Calculated properties

With DFT (PBEsol), we obtain for AlIn5N6 (#156) a unit-cell edge length a of 3.460 Å and a c of 16.89 Å.
Experiment gives SnO2 (P42/mnm) a band gap of 3.6 eV (300 K, optical). Calculations on anatase-type tin dioxide (#141) with WC yield a calculated E_g of 1.44 eV.
With PET-OMAD-S (machine-learned potential), we obtain for WNb5Ta2C2N6 (#107) a maximum zone-centre phonon frequency ω_max of the modelled cell of 648.1 cm⁻¹.
Measurements on PbSnO3 (Fd-3m) find a volume of 15.39 Å³/atom (diffraction). With DFT (PBEsol), we obtain for lead metastannate (#161) an average volume per atom of 13.6 Å³/atom.